First-principles data

Task: estimate the GFN1-xTB (tight binding) result for lead diselenide (I4/mcm) ((001) plane strained biaxially by +0.75%) (remark: without LO-TO splitting).
Answer: highest phonon wavenumber at q = 0 (without LO–TO splitting) 300 cm-1

Task: estimate the SevenNet-l3i5 (machine-learned potential) result for Rb2CdFCl3 (Immm).
Answer: Voigt–Reuss–Hill shear modulus 9.10 GPa, modulus of elasticity (Hill average) 23.84 GPa, Hill-averaged Poisson ratio 0.309, longitudinal wave velocity of the polycrystalline aggregate 3.148 km/s, transverse elastic wave velocity in the polycrystal 1.654 km/s and Debye temperature (elastic) 179.0 K

Task: estimate the WC result for Al6P3AsSb2 (P3m1) (remark: doubtful: the gap is so narrow that the bands may be crossed or inverted).
Answer: calculated min. direct gap 0.114 eV

Q: What does HSE06 give for CaYC4 (Cmmm) (+1% uniaxial strain along [001])?
A: The calculated energy band gap is 0.0 eV.

Q: What does HSE06 give for rock-salt LaS (Fm-3m)?
A: The cell volume per atom is 25 Å3/atom.
When it is measured, the volume is 25.08 Å³/atom (diffraction).

Task: estimate the HSE06 result for Ba2AgCuSb2 (P-6m2).
Answer: Debye temperature (elastic) 230.0 K

Q: What does HSE06 give for ordered Cs0.5K1.5AuBi (Pm)?
A: The ΔHf is -0.5 eV/atom.

Q: What does HSE06 give for Cu2ZnIn2Se3S2 (Cm)?
A: The cell volume per atom is 23 Å3/atom.

Task: estimate the SevenNet-l3i5 (machine-learned potential) result for Mg6NPSb2 (Fm-3m).
Answer: bulk modulus B 53 GPa

Task: estimate the MACE-MPA-0 (machine-learned potential) result for TiNbAl4 (F-43m).
Answer: bulk modulus B 162 GPa

Q: What does r²SCAN give for YLu3Sb2Te2 (Cm)?
A: The cell volume per atom is 28 Å3/atom.

Q: What does HSE06 give for PbRuTeO6 (P312)?
A: The cell volume per atom is 14 Å3/atom.

Q: What does AM05 give for In3PAsSb (C2221)?
A: The ΔHf is -0.2 eV/atom.

Task: estimate the HSE06 result for La2O (P6_3mc) (remark: without LO-TO splitting).
Answer: highest phonon wavenumber at q = 0 (without LO–TO splitting) 226 cm-1

Q: What does GAM give for In2HfBr6 (C2/m)?
A: The calculated min. direct gap is 2.858 eV.

Q: What does r²SCAN give for Hg2ZnSSe2 (Imm2) (with the lattice vectors of Cd2ZnSSe2)?
A: The lowest ω_opt(Γ) (< 0 if imaginary) is 17.75 cm-1.

Task: estimate the PET-OMAD-S (machine-learned potential) result for ordered In0.2Ga0.8P0.6As0.4 (R3m).
Answer: ΔHf -0.3 eV/atom

Q: What does HSE06 give for NaAlS2 (R-3m)?
A: The calculated energy band gap is 2.0 eV.

Q: What does r²SCAN give for ordered RbAuSe0.5Te0.25S0.25 (Imm2) (at p = 2 GPa)?
A: The cell volume per atom is 30 Å3/atom.

Q: What does LDA give for iron monoboride (P-6m2) (remark: without LO-TO splitting)?
A: The highest phonon wavenumber at q = 0 (without LO–TO splitting) is 660 cm-1.

Q: What does HSE06 give for ordered Sr2MgSb1.5As0.5 (Cm)?
A: The calculated energy band gap is 1.5 eV.

Task: estimate the r2SCAN+D4 result for 9R-ZnS (R3m) (remark: without LO-TO splitting).
Answer: highest phonon wavenumber at q = 0 (without LO–TO splitting) 344 cm-1
Measurements on ZnS (F-43m) find a highest zone-centre phonon of 277.5 cm⁻¹ (16 K, Raman scattering).

Task: estimate the HSE06 result for TiAg (Pmma) ((010) plane strained biaxially by -2.4%) (remark: without LO-TO splitting).
Answer: highest phonon wavenumber at q = 0 (without LO–TO splitting) 242 cm-1

Q: What does optB88-vdW give for La2S2Se (Immm)?
A: The CBM effective mass is 0.71 m_e.

Task: estimate the rVV10 result for PtTa2S3Se3 (P3m1).
Answer: cell volume per atom 22 Å3/atom

Q: What does PBEsol give for ScRh2Ag (P4/mmm)?
A: The ΔHf is -0.4 eV/atom.

Task: estimate the AM05 result for nickel germanide (P2_13).
Answer: cell volume per atom 13 Å3/atom
Experiment gives NiGe (Pnma) a volume of 13.40 Å³/atom (diffraction).

Task: estimate the PBEsol result for SnSi5C6 (Pmm2).
Answer: CBM effective mass 0.29 m_e

Task: estimate the PBEsol result for TiIrCu2 (P4/nmm) (remark: without LO-TO splitting).
Answer: highest phonon wavenumber at q = 0 (without LO–TO splitting) 297 cm-1

Q: What does HSE06 give for ordered ScSe0.5Te0.5 (R-3m)?
A: The c13 is 54.37 GPa, the c33 is 131.6 GPa, the c44 is 56.23 GPa, the Hill-averaged Poisson ratio is 0.317, the longitudinal wave velocity of the polycrystalline aggregate is 4.726 km/s and the transverse elastic wave velocity in the polycrystal is 2.446 km/s.

Q: What does PET-OMat-S (machine-learned potential) give for InGa2Sb3 (C2221)?
A: The bulk modulus B is 41 GPa.

Q: What does MS1 give for Pb6SiO8 (F-43m) (with the lattice vectors of Sn6SiO8)?
A: The calculated min. direct gap is 2.358 eV.